Calculations on At6F3LaSc2 in Cm, monoclinic (using the LaY2F3At6 cell parameters) with MS2 yield a calculated smallest direct gap of 1.831 eV.
With DSH+SOC, we obtain for Ba2Lu2O5 in P4/mmm, tetragonal a calculated smallest direct gap of 4.704 eV.
Calculations on KLuTe2 in R-3m, rhombohedral (using the KSmTe2 cell parameters) with DFT (r2SCAN) yield a calculated smallest direct gap of 2.661 eV.
With vdW-DF2, we obtain for Mg2OS in Pmmn, orthorhombic a calculated smallest direct gap of 2.945 eV.
Calculations on GaInO7Zn4 in P63/mmc, hexagonal with PBE0 yield a calculated smallest direct gap of 3.499 eV.
With DD-r²SCANH, we obtain for GaIn2P3 in I-4m2, tetragonal (ε_biax = -1.5% in the (001) plane) a calculated smallest direct gap of 1.697 eV.
Calculations on CdP2Rb4 in R-3m, rhombohedral with hybrid DFT (HSE06) yield a calculated smallest direct gap of 1.393 eV.
With r²SCAN+D3(BJ), we obtain for Ca3GeO in Imma, orthorhombic (ε_biax = +0.75% in the (001) plane) a calculated smallest direct gap of 0.337 eV. When Ca3GeO (Imma) is measured, the optical gap is 0.8 eV (from a Tauc plot for a direct gap, at room temperature, by diffuse reflectance, on a pressed powder).
With hybrid DFT (HSE06), we obtain for Br6CsGeSc in P312, trigonal a calculated smallest direct gap of 3.893 eV.
Calculations on B2InLuO6 in R-3, rhombohedral with hybrid DFT (HSE06) yield a calculated smallest direct gap of 6.120 eV.
With DFT (LDA), we obtain for C2GeSi in P-6m2, hexagonal (at 4.5 GPa) a calculated smallest direct gap of 1.476 eV.
Calculations on AgAuCdGeTe4 in I-4, tetragonal with hybrid DFT (HSE06) yield a calculated smallest direct gap of 0.366 eV.
Calculations on Ca3Sb2 in P-3m1 with rSCAN (remark: doubtful: it relaxed to a cell whose proportions differ from the given one's by over 8%) yield a calculated smallest direct gap of 1.846 eV.
Calculations on Mg2SeTe in P3m1 (at 3 GPa) with DFT (LDA) yield a calculated smallest direct gap of 1.834 eV.
With DD-PBE0+SOC, we obtain for SrNb2O6 in C2/m a calculated smallest direct gap of 6.067 eV. As measured, SrNb2O6 (P21/c) has a band gap of 4.18 eV (powder, UV-vis diffuse reflectance absorption edge).
Calculations on CsGaMg2Se4 in I-42m, tetragonal with hybrid DFT (HSE06) yield a calculated smallest direct gap of 2.215 eV, a hole effective mass (harmonic mean over directions) of 0.794 m_e, a Voigt–Reuss–Hill shear modulus of 13.75 GPa, a Young's modulus E in the Hill approximation of 36.57 GPa, a polycrystalline Poisson's ratio ν (Hill average) of 0.330 and a vL (polycrystal) of 3.652 km/s.